Calculated properties

crystal, space group, case, method, remark, result, experimental value
CoMn, P-6m2, -, r²SCAN, -, density of states within about 0.4 eV of the Fermi level 1.279 states/eV per atom, -
GePbSiSn, Pmm2, "(3,3) superlattice", GGA-PBE, "doubtful: the k-mesh, or the interpolation on it, may be too coarse", density of states within about 0.4 eV of the Fermi level 0.094 states/eV per atom, -
CPTaZr, P4/mmm, -, GGA-PBEsol, -, density of states within about 0.4 eV of the Fermi level 0.404 states/eV per atom, -
AgNiPdSn, P3m1, -, WC, -, density of states within about 0.4 eV of the Fermi level 0.477 states/eV per atom, -
MoW₃, R3̄m, -, GGA-PBE, -, density of states within about 0.4 eV of the Fermi level 0.516 states/eV per atom, -
C₂GePb₄Si, Pm, "(2,2) superlattice", GGA-PBEsol, -, density of states within about 0.4 eV of the Fermi level 0.242 states/eV per atom, -
RbS₂Se₂TlYb₂, R3m, "(1,1) superlattice", PBEsol+D3(BJ), doubtful, density of states within about 0.4 eV of the Fermi level 0.661 states/eV per atom, -
Fe₂PdPt, Pmmm, -, revPBE, -, density of states within about 0.4 eV of the Fermi level 0.708 states/eV per atom; spin polarisation near the Fermi level -46.91 %; largest spin moment on one atom 2.928 μB, -
P₂SSeTh₂, P4mm, "(1,1) superlattice", WC, "doubtful: the cells may differ in a second way, such as a distortion that only some of them made, so their differences needn't come from the stated change", density of states within about 0.4 eV of the Fermi level 0.322 states/eV per atom, -
MoTaTi, Imma, -, WC, -, density of states within about 0.4 eV of the Fermi level 0.785 states/eV per atom, -
HfTiSi2, Pmc21, 1 + 1 superlattice, rev-vdW-DF2, -, density of states within about 0.4 eV of the Fermi level 0.363 states/eV per atom, -
CNNbTa, Pm, -, revPBE, -, density of states within about 0.4 eV of the Fermi level 0.509 states/eV per atom, -
AgAu₂In, Pmm2, -, GGA-PBE, -, density of states within about 0.4 eV of the Fermi level 0.260 states/eV per atom, -
B₂CdLi, P6̄m2, "(1,1) superlattice", r²SCAN, -, density of states within about 0.4 eV of the Fermi level 0.220 states/eV per atom, -
Mo₄Nb₂NiW, P4/mmm, "(1,1) superlattice", GGA-PBE, -, density of states within about 0.4 eV of the Fermi level 0.998 states/eV per atom; shear modulus (Hill average) 85.06 GPa; Young's modulus (Hill average) 226.7 GPa, -
HfN₂Sc, P4/nmm, "(2,2) superlattice", LDA, -, density of states within about 0.4 eV of the Fermi level 0.215 states/eV per atom, -
CHfNZr, C2/m, "(1,1) superlattice", GGA-PBE, -, density of states within about 0.4 eV of the Fermi level 0.236 states/eV per atom, -
NbPS₂SbTa, Cm, "(1,1) superlattice", GGA-PBE, "doubtful: the average over energy may be far from the value at the Fermi level itself, and can even change the other way", density of states within about 0.4 eV of the Fermi level 0.401 states/eV per atom, -
AsPt₃, I4/mmm, -, GGA-PBE, -, density of states within about 0.4 eV of the Fermi level 0.565 states/eV per atom, -
NbSSe₃W, Pmm2, -, GGA-PBE, -, density of states within about 0.4 eV of the Fermi level 0.421 states/eV per atom, -
Sc2ZrAs2SeS, Pmmm, 1 + 1 superlattice, AM05, -, density of states within about 0.4 eV of the Fermi level 0.360 states/eV per atom, -
CoPt2Ni, Pmmm, -, LDA, -, density of states within about 0.4 eV of the Fermi level 1.372 states/eV per atom; spin polarisation near the Fermi level -31.41 %; largest spin moment on one atom 1.788 μB, -
AgLi₂Mg, Pmmm, "(3,3) superlattice", GGA-PBE, "doubtful: the k-mesh, or the interpolation on it, may be too coarse", density of states within about 0.4 eV of the Fermi level 0.325 states/eV per atom, -
hexagonal close-packed aluminum, -, -, GGA-PBEsol, -, "density of states within about 0.4 eV of the Fermi level 0.420 states/eV per atom; Drude plasma energy (mean over directions) 12.78 eV; Drude plasma energy (in the basal plane) 12.46 eV; Drude plasma energy (along c) 13.39 eV; resistivity times mean free path, ρλ (mean over directions) 4.748 10⁻¹⁶ Ω m²; resistivity times mean free path, ρλ (in the basal plane) 4.974 10⁻¹⁶ Ω m²", "Al (Fm-3m): plasma energy = 15 eV, plasma energy = 15.2 eV (from fit of measured dielectric function to free-electron model, optical), plasma energy = 14.8 eV, product of resistivity and mean free path = 7.6 10⁻¹⁶ Ω m² (single crystal, by Fuchs' model, residual resistivity against thickness)"